Calculated properties

With DFT (r2SCAN), we obtain for antifluorite Rh2P a calculated Eg of 0.0 eV. Experimentally, it has a band gap of 0 eV (C1, a metal, no gap). Calculations on C2S4O6F4 (space group P21/c) with r²SCAN+rVV10 yield a volume of 14 Å³/atom. With DFT (r2SCAN), we obtain for Zr3Y4O12 (space group P-1) an E_form of -3.9 eV atom⁻¹. With DFT (r2SCAN), we obtain for SrLa2Ta2N6 (space group I4/mmm) a total magnetic moment per atom of 0.0 Bohr magnetons per atom. Calculations on Bi7Ga8Sb (space group F-43m) with r²SCAN+rVV10 yield a total magnetic moment per atom of 0.0 Bohr magnetons per atom. Calculations on ZnMg2As2 (space group P3m1) with r²SCAN+rVV10 yield a ρ_calc of 4.42 g/cc, an energy above the convex hull of competing phases of 5 meV per atom and an energy of cohesion of 2.89 eV atom⁻¹. Calculations on WMn2B4 (space group Immm) with DFT (r2SCAN) yield a maximum local moment m_max of 2.16 μ_B, a saturation magnetisation μ_0M_s of 0.82 T, an abs(P(EF)) of 29 % and an energy change from FM to the most stable non-FM ordering of 19 meV per magnetic atom. Calculations on monoclinic Nb6C5 with DFT (r2SCAN) yield an E_form of -0.7 eV atom⁻¹. Calculations on the (01-11) surface of BaSr2MgSi2O8 (space group P-3m1) with DFT (r2SCAN) yield an IP of 3.9 eV. Calculations on Ni2LiO4 (space group Imma) with hybrid DFT (HSE06) yield a calculated min. direct gap of 2.51 eV and a ρ_calc of 4.90 g/cc. With hybrid DFT (HSE06), we obtain for Ca2SbF (space group Pmmn) a calculated Eg of 1.6 eV. With DFT (r2SCAN), we obtain for NbSe4 (space group P4/mcc) a bulk modulus B of 56 GPa. With r²SCAN+rVV10, we obtain for Mg2BaN2 (space group P-3m1) a ρ_calc of 4.56 g/cc, an energy above the convex hull of competing phases of 57 meV per atom and an energy of cohesion of 3.89 eV atom⁻¹. Calculations on Ti3SnO8 (space group P2) with a photovoltaic cell's simulation (drift-diffusion, with HSE06's gap and AMSET on r²SCAN+U's bands) yield a solar cell efficiency of 0 %. With diffusion Monte Carlo on cohesion (with LDA's fixed nodes, against r²SCAN), we obtain for BN (space group F-43m) a diffusion Monte Carlo correction to the cohesive energy of 0.01 eV atom⁻¹. Calculations on a (21-2)-oriented surface of AsS2 (space group P21) with r²SCAN+rVV10 yield a surface energy γ of 0.2 J/m^2. With r²SCAN+rVV10, we obtain for CsBiO2 (space group C2/c) a volume of 23 Å³/atom. With DFT (r2SCAN), we obtain for Fe16Hf6Si7 (space group Fm-3m) a ρ_calc of 9.30 g/cc, an energy above the convex hull of competing phases of 63 meV per atom, an energy of cohesion of 5.42 eV atom⁻¹ and an electronic density of states at the Fermi level N(EF) of 0.69 per eV per atom. With DFT (r2SCAN), we obtain for C15 Os2La (space group Fd-3m) a total magnetic moment per atom of 0.0 Bohr magnetons per atom. Calculations on Ti2ScN3 (space group Immm) with DFT (r2SCAN) yield a calculated Eg of 0.0 eV. Calculations on BeB12C2 (space group R-3m) with DFT (r2SCAN) yield an E_form of -0.1 eV atom⁻¹. Calculations on chalcopyrite MgSiAs2 with diffusion Monte Carlo on cohesion (with LDA's fixed nodes) yield a cohesive energy E_coh from diffusion quantum Monte Carlo of 3.399 eV atom⁻¹. Calculations on BiCoO3 (space group Pnma) with PBEsol+DMFT at 600 K, paramagnetic yield a largest instantaneous local magnetic moment along one axis from DMFT of 3.72 μ_B, a maximum persistent local moment μ_loc (one Cartesian component, paramagnetic DMFT) of 3.68 μ_B and a paramagnetic DFT+DMFT gap of 2.74 eV. Experimentally, BiCoO3 (tetragonal perovskite, P4mm) has a band gap of 1.7 eV (powder, soft X-ray emission and absorption). With DFT (r2SCAN), we obtain for a (211)-oriented surface of Fe4YGe2 (space group P42/mnm) a surface energy γ of 1.6 J/m^2. Calculations on the (01-13) surface of Mo2SeS3 (space group P3m1) with r²SCAN+rVV10 (remark: may be polar) yield a surface energy γ of 1.2 J/m^2. Calculations on YNbGe (space group P4/nmm) with DFT (r2SCAN) yield an E_form of -0.8 eV atom⁻¹. With r²SCAN+rVV10, we obtain for La3PN5 (space group P-1) a total magnetic moment per atom of 0.0 Bohr magnetons per atom. With DFT (r2SCAN), we obtain for a (100)-oriented surface of Ba2O5S (space group I4/mcm) (remark: perhaps lowered by a distortion) a surface energy γ of 0.3 J/m^2. Calculations on pyrochlore Sc2Mn2O7 with r²SCAN+U yield a bulk modulus B of 225 GPa. Calculations on GaFeRh2 (space group I4/mmm) with DFT (r2SCAN) yield a maximum local moment m_max of 3.41 μ_B, a saturation magnetisation μ_0M_s of 0.98 T, an abs(P(EF)) of 49 % and an energy change from FM to the most stable non-FM ordering of 129 meV per magnetic atom. With HSE06 with spin-orbit coupling, we obtain for chalcopyrite InCuTe2 a calculated Eg of 0.8 eV. In the lab, InCuTe2 (I-42d) shows a band gap of 0.95 eV (chalcopyrite, 298 K). Calculations on a (210)-oriented surface of Al2Ag9K (space group I41/amd) with DFT (r2SCAN) yield a surface energy γ of 0.8 J/m^2.